DFT results

Task: estimate the rev-vdW-DF2 result for PdTeSe in P3m1 (-2% biaxial strain in the (11-20) plane).
Answer: density of states within about 0.2 eV of the Fermi level 0.473 states/eV per atom, energy relative to the unstrained cell 5.693 meV/atom and mean in-plane stress, positive in tension -2.126 GPa

Q: What does r²SCAN give for Hf2GeO6 in Immm?
A: The electron effective mass is 0.55 electron masses.

Q: What does PBE0@PBE give for hexagonal boron nitride (uniaxially strained by +1.5% along [1-100])?
A: The calculated smallest direct gap is 5.534 eV.
In experiments on BN (hexagonal layered, P63/mmc), the smallest direct gap is 6.36 eV (film, 300 K, photocurrent excitation spectroscopy).

Task: estimate the TPSS result for Ba2FeTaO6 in Fm-3m.
Answer: largest spin moment on one atom 1.604 μB

Q: What does PET-OMat-S (machine-learned potential) give for Si3P4 in P63, hexagonal?
A: The lowest optical phonon at the zone centre (negative if imaginary) is 62.69 cm⁻¹.

Task: estimate the PET-OMat-S (machine-learned potential) result for Zr2RuNiSi2 in R-3m.
Answer: volume 17.6 Å³ per atom

Task: estimate the DFT-LDA result for CoSi2 (cobalt disilicide) in I4/mmm, tetragonal (remark: doubtful: it includes the strain energy of another functional's geometry).
Answer: energy relative to the Cmce structure 363.4 meV/atom

Task: estimate the GGA-PBEsol result for Pb2Hg3S4Se in Imm2, orthorhombic.
Answer: formation energy -0.20 eV per atom

Task: estimate the r2SCAN+rVV10 result for MnCrGe2 in Fm-3m, cubic.
Answer: density of states within about 0.2 eV of the Fermi level 0.278 states/eV per atom, mean Fermi velocity 5.579 10⁵ m/s, spin polarisation near the Fermi level -34.59 % and largest spin moment on one atom 3.071 μB

Task: estimate the r²SCAN result for a sheet of HfSnS4 (on the lattice of TiSnS4).
Answer: calculated smallest direct gap 1.494 eV

Q: What does PBE+D3(BJ) give for In3PAsSb in Cm, monoclinic?
A: The volume is 29.9 Å³ per atom.

Q: What does GGA-PBE give for Co4HfZrSi4 in C2/m (+2% biaxial strain in the (100) plane, other dimensions held)?
A: The mean distance to the nearest neighbour is 2.396 Å, the shortest distance from Si to its first shell of neighbours is 2.259 Å and the longest distance from Si to its first shell of neighbours is 2.366 Å.

Q: What does r²SCAN give for TaNbO4 in P21/c, monoclinic?
A: The density of states within about 0.4 eV of the Fermi level is 0.402 states/eV per atom.

Q: What does vdW-DF-cx give for Pb2ZrNbO6 in I4mm, tetragonal?
A: The density of states within about 0.2 eV of the Fermi level is 0.370 states/eV per atom.

Task: estimate the GGA-PBEsol result for ZrSi3C2Ge2 in P3m1.
Answer: density 4.863 g/cm³, mean distance to the nearest neighbour 2.128 Å, lattice constant a 3.116 Å, lattice constant c 14.00 Å and mean distance from the Zr site to its 10 nearest neighbours 2.990 Å

Q: What does r²SCAN give for TiSiO4 (titanium orthosilicate) in Cmmm, orthorhombic?
A: The hole mass (harmonic mean over directions) is 1.729 m_e.

Q: What does PW91 give for wurtzite indium mononitride in P63mc, hexagonal?
A: The volume is 15.9 Å³ per atom.
In the lab, it shows a volume of 15.39 Å³/atom (diffraction).

Task: estimate the WC result for GaAlBi2 in P3m1, trigonal.
Answer: lowest optical phonon at the zone centre (negative if imaginary) 26.60 cm⁻¹

Q: What does r²SCAN give for rhombohedral KIO3 in R3m (started as R3)?
A: The energy relative to the P1 structure is 7.30 meV/atom.

Task: estimate the MACE-MPA-0+D3(BJ) (machine-learned potential) result for Sn3ZnO4 in Pmm2, orthorhombic ((001) plane strained biaxially by +3%).
Answer: volume 18.5 Å³ per atom

Q: What does MACE-MPA-0 (machine-learned potential) give for Al2O3 (aluminum(III) oxide) in R-3, rhombohedral?
A: The formation energy is -3.11 eV per atom.
Experiment gives Al2O3 (phase not stated) a formation enthalpy of -1676 kJ/mol (298.15 K).

Task: estimate the SevenNet-0 (machine-learned potential) result for hcp Ag in P63/mmc (-1.5% biaxial strain in the (11-20) plane).
Answer: energy relative to the unstrained cell 2.161 meV/atom and mean in-plane stress, positive in tension -1.253 GPa

Task: estimate the GGA-PBEsol result for ZnSc2O4 in Fd-3m (+2% biaxial strain in the (001) plane, other dimensions held).
Answer: calculated smallest direct gap 2.900 eV

Task: estimate the PBE+D3(BJ) result for PbAl2SnO6 in P-3m1.
Answer: formation energy -2.01 eV per atom